According to r2SCAN, orthorhombic Ga3Al3NAs5 [Pmm2] (remark: doubtful: it includes the strain energy of another functional's geometry) has a formation enthalpy of -0.41 eV per atom. At the PET-OMat-S (machine-learned potential) level, a 2D sheet of iron(II) bromide shows a wavenumber of the lowest-lying optical phonon at the Brillouin zone centre (negative if imaginary) of 87.30 cm-1. Measurements on unstrained TiO2 (rutile, P42/mnm) find a C44 of 124 GPa (298 K), a Poisson's ratio of 0.278, a longitudinal speed of sound of 9.26 km/s (polycrystal, Hill average from single-crystal data), a transverse speed of sound of 5400 m/s, or 5.4 km/s (average value) and a Debye temperature of 758 K. At the PET-OMat-S (machine-learned potential) level, tetragonal titanium dioxide [P4_2/mnm] (in the SnO2 lattice) shows a second-order elastic constant C44 of 75.36 GPa, a VRH Poisson's ratio of 0.160, an isotropic aggregate VP of 6.958 km s⁻¹, a polycrystalline transverse sound velocity of 4.426 km s⁻¹ and an elastic Debye temperature θD of 622.1 K. According to LDA, ScAgBr4 [P2/m] has a calculated electronic band gap of 1.11 eV. At the PBEsol level, orthorhombic TaMn3Zn4 [Cmmm] ((100) plane strained biaxially by -1.5%) shows a calculated electronic band gap of 0.00 eV. At the PBE level, Mg2GeSiN4 [Pc] (+1.5% uniaxial strain along [010], other dimensions held) shows an average distance from each atom to its closest neighbor of 1.860 Å, a minimum first-shell distance around Mg of 2.080 Å and a maximum distance from Mg to its first-shell neighbors of 2.139 Å. Measurements on VN (Fm-3m) find a volume of 8.77 Å³/atom (diffraction). According to GFN1-xTB (tight binding), hexagonal vanadium nitride [P6_3/mmc] has a volume of 8.1 Å^3/atom. According to PBEsol, SrPtBi [P-6m2] (at 2 GPa) has a calculated electronic band gap of 0.00 eV.